DFT results

Experiment gives SiC (R3m) a volume of 10.34 Å³/atom (27-layer polytype, diffraction). When 27R-SiC [R3m] is calculated with PBEsol, the volume is 10 Å³ per atom.
We ran PBE+D3(BJ) on GeSi3O8 [#5] (+2% biaxial strain in the (001) plane, other dimensions held) and found that its electron effective mass is 0.62 electron masses.
When GePbCSn [#156] (+3% biaxial strain in the (0001) plane, other dimensions held) is calculated with RPBE (remark: doubtful), the density of states within about 0.2 eV of the Fermi level is 0.286 states/eV per atom and the mean Fermi velocity is 3.036 10⁵ m/s.
When ZrFe2 (Fd-3m) is measured, the formation enthalpy is -75 kJ/mol (give or take 0.021, at 298 K, from a review of thermodynamic studies). We ran PBE on C15 ZrFe2 [Fd-3m] and found that its formation energy is -0.3 eV per atom.
Measurements on unstrained TiS2 (1T, P-3m1) find a band gap of 0.17 eV. When 1T-titanium disulfide (+1% biaxial strain in the (0001) plane) is calculated with LDA, the computed band gap is 0.0 eV.
We ran HSE06@PBE on Li6NCl3 [#87] and found that its computed band gap is 3.6 eV.
When Sc6AlN7 [#12] is calculated with SevenNet-0 (machine-learned potential), the bulk modulus is 196 GPa.
We ran PBE+U on lanthanum cobalt manganite (La2CoMnO6) [#14] and found that its largest spin moment on one atom is 3.290 μB.
Experiment gives unstrained ZrN (Fm-3m) a volume of 11.99 Å³/atom (diffraction). When zirconium nitride (ZrN) [#194] (-1% uniaxial strain along [1-100]) is calculated with SevenNet-l3i5 (machine-learned potential), the volume is 12 Å³ per atom.
Experimentally, SiO2 (P3221) at ambient pressure has a volume of 12.56 Å³/atom (diffraction). When quartz (silica) [#154] (at 8 GPa) is calculated with Vashishta (force field), the volume is 11 Å³ per atom.
We ran PBE on TaWS4 [Cm] and found that its computed band gap is 0.0 eV.
We ran PET-OMAD-S (machine-learned potential) on Cd3Zn3SSe5 [#156] and found that its volume is 25 Å³ per atom.
We ran PBE on Ga2SbAs [#156] (+1% biaxial strain in the (0001) plane) and found that its lattice constant a is 4.281 Å, its lattice constant c is 20.64 Å, its density is 5.112 g/cm³, its mean distance to the nearest neighbour is 2.566 Å, its shortest distance from Sb to its first shell of neighbours is 2.648 Å and its longest distance from Sb to its first shell of neighbours is 2.700 Å.
When Li2MnCoAs2 [#115] is calculated with PBE (remark: doubtful), the magnetic moment is 0.3 μB per atom.
Measurements on unstrained Rb2SiF6 (Fm-3m) find a refractive index of 1.3534 (at 589 nm). We ran PBEsol on Rb2SiF6 [Fm-3m] (+1% uniaxial strain along [111]) and found that its lowest optical phonon at the zone centre (negative if imaginary) is 63.69 cm⁻¹, its mean electronic relative permittivity is 1.945, its long-wavelength refractive index (mean over directions) is 1.395 and its birefringence (extraordinary less ordinary index) is 0.000.
We ran PBEsol on Hf2ZrSe3Te3 [#156] (-0.5% biaxial strain in the (0001) plane) and found that its density of states within about 0.2 eV of the Fermi level is 0.260 states/eV per atom.